Computed values

Task: estimate the EAM (force field) result for NiCu2Al in R-3m.
Answer: volume 12.8 Å³/atom

Task: estimate the PBE+D3(BJ) result for Sb2Se3 in Pnma, orthorhombic.
Answer: volume 26.4 Å³/atom
Experimentally, Sb2Se3 (Pnma) has a volume of 27.09 Å³/atom (diffraction).